Simulation summary

Compound	Space group	Functional	Result	lab value
L10 FePt	P4/mmm	PET-OMat (a learned potential that was trained on PBE), at its own relaxed structure and not DFT's	formation energy -0.2 eV atom⁻¹	formation enthalpy = -45.9 kJ/mol (give or take 0.02)
hexagonal WC	P-6m2	BLYP	mean atomic volume 11 Å³ per atom	volume = 10.38 Å³/atom (diffraction)